First-principles data

Formula; Space group; System; Method; Remark; Result; measured
FeAsCl; Pmn21, #31; at 5 GPa; GGA-PBEsol; -; volume 15.0 Å³/atom; -
Hg3P2 (mercuric phosphide); Pn-3m, #224; -; PBE+D3; -; volume 24.9 Å³/atom; -
LaAlO3 (lanthanum aluminum oxide); Imma, #74; +2% uniaxial strain along [001], other dimensions held; GGA-PBEsol; doubtful; hole mass (harmonic mean over directions) 1.010 m_e; -
MgZnSSe; P3m1, #156; -; MACE-MPA-0 (machine-learned potential); -; lowest optical phonon at the zone centre (negative if imaginary) 62.32 cm⁻¹; -
simple cubic elemental antimony; -; at 1.5 GPa; WC+SOC; -; "density of states within about 0.2 eV of the Fermi level 0.468 states/eV per atom; mean Fermi velocity 15.68 10⁵ m/s"; -
cubic barium titanium oxide; -; -4.5% biaxial strain in the (110) plane; GGA-PBEsol; -; "density 6.588 g/cm³; mean distance to the nearest neighbour 2.083 Å; shortest distance from Ti to its first shell of neighbours 1.896 Å; longest distance from Ti to its first shell of neighbours 1.971 Å; strain normal to the (110) plane 2.870 %"; unstrained BaTiO3 (cubic, Pm-3m): density 6.02 g/cm³
magnesium zinc telluride MgZn4Te5; R3m, #160; -; GGA-PBE; -; calculated smallest direct gap 1.147 eV; -
GeSnO4; Cmmm, #65; -; TASK; -; calculated band gap 2.04 eV; -
orthorhombic calcium manganate; -; spins ferromagnetic; GGA-PBE; -; largest spin moment on one atom 2.694 μB; CaMnO3 (Pnma): ordered moment 2.6 μB (for Mn)
cubic boron nitride; -; -1.2% uniaxial strain along [110]; MACE-MPA-0+D3(BJ) (machine-learned potential); -; lowest optical phonon at the zone centre (negative if imaginary) 977.9 cm⁻¹; -
BaLiAgGeSe4; I-4, #82; +3% uniaxial strain along [001], other dimensions held; HSE06@PBE; -; calculated smallest direct gap 1.589 eV; -
scandium gallium aluminum nitride ScGaAl2N4; P-42m, #111; -; GGA-PBEsol; -; "lowest optical phonon at the zone centre (negative if imaginary) 206.7 cm⁻¹; mean electronic relative permittivity 5.705; long-wavelength refractive index (mean over directions) 2.389; birefringence (extraordinary less ordinary index) 0.015"; -
In4SbAs2P; P-42m; -; PET-OMAD-S+D3(BJ) (machine-learned potential); without LO-TO splitting; top optical phonon 301 cm-1; -
NbWS2Se2; P3m1, #156; -; PBE+D3(BJ); -; energy of formation -0.88 eV/atom; -
zirconium tantalum carbide ZrTa5C6; P-3m1, #164; -1% uniaxial strain along [11-20]; r²SCAN; -; "density of states within about 0.4 eV of the Fermi level 0.283 states/eV per atom; energy relative to the unstrained cell 1.864 meV/atom; uniaxial stress, positive in tension -5.256 GPa"; -
Ta-Nb-Ga compound Ta3Nb3Ga2; Pmm2, #25; -2% uniaxial strain along [100]; PET-OMAD-S (machine-learned potential); -; volume 16.7 Å³/atom; -
Ga5P2As2Sb; Cm, #8; +1% biaxial strain in the (001) plane; PET-OMAD-S+D3(BJ) (machine-learned potential); -; "energy relative to the unstrained cell 1.666 meV/atom; mean in-plane stress, positive in tension 1.192 GPa"; -
BaSrHfSnO6; P4/n; -; HSE06@PBE; -; calculated band gap 5.90 eV; -
otavite (CdCO3); R-3c; +4.5% biaxial strain in the (0001) plane; CHGNet 0.3.0 (machine-learned potential); -; "energy relative to the unstrained cell 15.04 meV/atom; mean in-plane stress, positive in tension 4.644 GPa"; -
magnesium zinc oxide Mg2Zn5O7; R3m, #160; -; AM05; -; calculated smallest direct gap 1.042 eV; -
W-Mo compound WMo; Cmmm, #65; +1.6% uniaxial strain along [001]; AM05; -; lowest optical phonon at the zone centre (negative if imaginary) 143.6 cm⁻¹; -
W2Se3Te; -; nanosheet, -3% uniaxial strain in its plane, at right angles to a shortest lattice vector; HSE06@PBE; -; calculated band gap 1.93 eV; -
hafnium zirconium sulfide HfZr2S6; P-3m1, #164; -3% biaxial strain in the (0001) plane; GGA-PBE; -; calculated band gap 0.00 eV; -
La-Pd compound LaPd5; P6/mmm, #191; -; GGA-PBEsol; -; "elastic constant C33 243.7 GPa; elastic constant C44 54.55 GPa; Poisson's ratio (Hill average) 0.339; longitudinal speed of sound in a polycrystal 4.633 km/s; transverse speed of sound in a polycrystal 2.287 km/s; elastic Debye temperature 292.0 K"; -